Benchmark for C18H14N4 (P-1)

Volume: calculated: r²SCAN+rVV10 9.5 Å³/atom | measured: 9.94 Å³/atom (100 K, diffraction)